Crystal, Space group, Case, Theory, Remark, Result, observed
PbS, P63/mmc, -, r2SCAN, -, C44 37.54 GPa; polycrystalline Poisson's ratio ν (Hill average) 0.291; longitudinal acoustic velocity (polycrystalline average) 3.554 km/s; transverse acoustic velocity vT in polycrystalline form 1.931 km/s; elastic Debye temperature θD 213.8 K, "PbS (Fm-3m): Poisson's ratio 0.267 (isotropic-solid value), longitudinal speed of sound 3.649 km/s (295 K, Voigt-Reuss-Hill average of measured elastic constants), transverse speed of sound 1900 m/s (300 K, ultrasonic pulse-echo); PbS (cubic NaCl, Fm-3m): Debye temperature 225 K (calorimetric, 3-D Debye fit to heat capacity, 50 K to room temperature)"
Ga₂Ir₂La, I4/mmm, "germanium dopant on a gallium site (Ge_{Ga}), 1 in every 10 substituted", PET-MAD-S 1.6 (machine-learned potential), -, ΔE_sub -0.3 eV, -
Pt₂SrZn₄, P4₂/mnm, "neutral platinum vacancy (V_{Pt}), 28-atom supercell", r2SCAN+SOC, -, N(E) within ~0.4 eV of EF 0.300 states/eV per atom, -
IrSn₄, P4/nbm, "(1 0 0)-oriented surface, film thickness 6.3 Å", PET-OMAD-S (machine-learned potential), -, E_surf 0.7 J m-2, -
Mo₂Nb, I4/mmm, -, optPBE-vdW, -, C13 142.9 GPa; C33 389.2 GPa; C44 79.32 GPa; polycrystalline Poisson's ratio ν (Hill average) 0.316; longitudinal acoustic velocity (polycrystalline average) 6.113 km/s; transverse acoustic velocity vT in polycrystalline form 3.171 km/s, -
MgLaCuGa2, I-4m2, -, PBEsol, -, minimum optical phonon frequency ω_min at the Γ point (imaginary modes negative) 84.33 cm^-1, -
AlBaInPd₂, P4/nmm, -, PET-OMAD-S (machine-learned potential), -, average volume per atom 22 A^3/atom, -
spinel Cu₂GeO₄, -, "iridium dopant on a copper site (Ir_{Cu}), 1 in every 8 substituted", HSE06, doubtful, calculated widest band gap in the vicinity of the Fermi level 1.921 eV, -
AlBa₂Te₄, P2₁/m, "arsenic dopant on a tellurium site (As_{Te}) (site 1 of 3), 1 in every 16 substituted", LDA, doubtful: it includes the strain energy of another functional's geometry, ΔE_sub 1.8 eV, -
half-Heusler AsHfRh, -, -, optB88-vdW, -, calculated band gap Eg 0.3 eV, -
HP3-silicon(IV) sulfide, -, "rhodium dopant on a silicon site (Rh_{Si}), 1 in every 8 substituted", DD-r2SCANH, -, calculated widest band gap in the vicinity of the Fermi level 1.632 eV; total spin moment per cell 1 μ_B; largest local spin magnetic moment μ_spin 0.590 μ_B, -
Co₃PdV₁₂, Fm-3, -, mBEEF, doubtful: it includes the strain energy of another functional's geometry, enthalpy of mixing ΔH_mix from the Pm-3n end members V₃Co and V₃Pd 0.963 meV/atom, -